GGA-PBEsol gives KNbO3 in Pm-3m (+2.4% uniaxial strain along [111], other dimensions held) a lowest optical phonon at the zone centre (negative if imaginary) of -232.1 cm⁻¹, a mean electronic relative permittivity of 6.583, a long-wavelength refractive index (mean over directions) of 2.566 and a birefringence (extraordinary less ordinary index) of 0.012. In the lab, unstrained KNbO3 (Amm2) shows a refractive index of 2.21 (single crystal). In the lab, unstrained KNbO3 (Pm-3m) shows an electronic permittivity of 4.69. In the lab, unstrained KNbO3 (orthorhombic, Amm2) shows a size of the birefringence of 0.1323 (single crystal, at 1064 nm).
GGA-PBE predicts that TmMn2GeC in Cmcm, orthorhombic has a volume of 14.0 Å³ per atom.
GGA-PBEsol predicts that NaYZr2O6 in Amm2, orthorhombic has a calculated band gap of 3.36 eV.
GGA-PBEsol gives La2FeAlO6 in P4/mmm, tetragonal a formation energy of -2.96 eV per atom.
optB88-vdW predicts that WPtS2Se2 in P3m1 (remark: doubtful: it includes the strain energy of another functional's geometry) has a formation energy of -0.41 eV per atom.
GGA-PBEsol gives Sc3InO6 in Pc, monoclinic a formation energy of -3.10 eV per atom.
HSE06 hybrid DFT gives a 2D sheet of GeSnS2Se2 a calculated smallest direct gap of 1.370 eV.
GGA-PBE predicts that Na3As-type Rb3As in P63/mmc (+2% biaxial strain in the (0001) plane) has a volume of 46.5 Å³ per atom.
GGA-PBE predicts that InYAl2N4 in P-42m, tetragonal has an elastic constant C13 of 121.4 GPa, an elastic constant C33 of 209.5 GPa, an elastic constant C44 of 65.54 GPa, a Poisson's ratio (Hill average) of 0.328, a longitudinal speed of sound in a polycrystal of 6.812 km/s and a transverse speed of sound in a polycrystal of 3.444 km/s.
GFN1-xTB (tight binding) gives Mo4S7Se in Cm (+1.6% biaxial strain in the (100) plane, other dimensions held) (remark: doubtful: it relaxed to a cell whose proportions differ from the given one's by over 8%) an energy relative to the unstrained cell of 5.264 meV/atom and a mean in-plane stress, positive in tension of 2.812 GPa.
GGA-PBEsol predicts that BaHfNi4Al6 in P6/mmm, hexagonal (-3% uniaxial strain along [1-100]) has a lattice constant a of 5.170 Å, a lattice constant c of 7.976 Å, a density of 6.275 g/cm³, a mean distance to the nearest neighbour of 2.540 Å, a shortest distance from Ni to its first shell of neighbours of 2.430 Å and a longest distance from Ni to its first shell of neighbours of 2.588 Å.
WC predicts that AlB2-type NbB2 has a density of states within about 0.2 eV of the Fermi level of 0.342 states/eV per atom and a mean Fermi velocity of 8.162 10⁵ m/s.
PET-OMat-S (machine-learned potential) gives GeSc2SeTe3 in Imm2, orthorhombic a lowest optical phonon at the zone centre (negative if imaginary) of -60.76 cm⁻¹.
PBE+U gives Ag3MnO3 in P42/mnm, tetragonal a formation energy of -0.79 eV per atom.
PW91 gives w-AlN (+1% biaxial strain in the (10-10) plane) a mean electron effective mass of 0.29 electron masses.
GGA-PBE gives Mn3ZnSSe3 in Pm, monoclinic a lattice constant a of 6.705 Å, a lattice constant b of 4.108 Å, a lattice constant c of 7.098 Å, a density of 4.240 g/cm³, a mean distance to the nearest neighbour of 2.469 Å and a β of the conventional cell of 90.20 °.
GGA-PBE predicts that LaMn2Ge2 in I4/mmm, tetragonal (spins alternating (001) planes) (remark: doubtful: it includes the strain energy of another functional's geometry) has an energy relative to the ferromagnetic start of -21.22 meV per Mn atom.
HSEsol gives mawbyite (H2PbFe2As2O10) (spins alternating (110) planes) a calculated band gap of 3.09 eV.
GGA-PBE gives CoAgZn2 in P4/mmm, tetragonal (+1% biaxial strain in the (001) plane) a lattice constant a of 2.893 Å, a lattice constant c of 6.687 Å, a density of 8.828 g/cm³, a mean distance to the nearest neighbour of 2.571 Å and a shortest distance from Zn to its first shell of neighbours of 2.494 Å.
PBE+D3 predicts that a sheet of BiSb5Se9 has an electron affinity of 5.00 eV.
mBJ gives AlBP2 in Pm, monoclinic (-0.5% uniaxial strain along [001]) a hole mass (harmonic mean over directions) of 0.418 m_e.
SevenNet-l3i5+D3(BJ) (machine-learned potential) gives Al2ScInN4 in P2/m (+1.6% uniaxial strain along [001]) a volume of 10.1 Å³ per atom.
PET-OMat-S (machine-learned potential) predicts that PbHgSTe in P3m1, trigonal has an elastic constant C11 of 45.62 GPa, an elastic constant C12 of 21.72 GPa, an elastic constant C13 of 13.57 GPa, an elastic constant C33 of 27.60 GPa and an elastic constant C44 of -6.67 GPa.
GGA-PBEsol predicts that TaWC2 in C2/m, monoclinic (-2.25% biaxial strain in the (001) plane, other dimensions held) has a mean distance to the nearest neighbour of 2.131 Å, a shortest distance from W to its first shell of neighbours of 2.118 Å and a longest distance from W to its first shell of neighbours of 2.262 Å.
PBEsol+D3(BJ) predicts that GaAlNP in R3m (remark: without LO-TO splitting) has a highest zone-center phonon frequency of 544 cm⁻¹.
GGA-PBE gives cassiterite (SnO2) (+2.25% shear strain between [100] and [001]) a hole mass (harmonic mean over directions) of 1.502 m_e.
GGA-PBE gives Hf2AgCd in P4mm, tetragonal (+3% biaxial strain in the (001) plane) a mean Fermi velocity of 5.241 10⁵ m/s, an energy relative to the unstrained cell of 9.021 meV/atom and a mean in-plane stress, positive in tension of 2.576 GPa.
PET-OMat-S (machine-learned potential) predicts that Rb4NCl in C2/m (-1.2% biaxial strain in the (001) plane) (remark: doubtful: it relaxed to a cell whose proportions differ from the given one's by over 8%) has a volume of 52.1 Å³ per atom.
GGA-PBEsol predicts that fcc Cu has a bulk modulus of 168 GPa. Experiment gives it a bulk modulus of 138 GPa (293 K).
GGA-PBEsol gives ordered Ta1.5Nb0.5O5 in Cm, monoclinic (+1.5% biaxial strain in the (100) plane) a volume of 14.0 Å³ per atom.
GGA-PBE predicts that HfZrGe2O8 in I-4, tetragonal (+1% uniaxial strain along [110], other dimensions held) has a mean distance to the nearest neighbour of 1.857 Å, a shortest distance from Zr to its first shell of neighbours of 2.151 Å and a longest distance from Zr to its first shell of neighbours of 2.299 Å.
MACE-MPA-0 (machine-learned potential) gives beta-Si3N4 (+0.75% biaxial strain in the (11-20) plane) a volume of 10.7 Å³ per atom. When unstrained Si3N4 (P63/m) is measured, the volume is 10.39 Å³/atom (150 K, diffraction).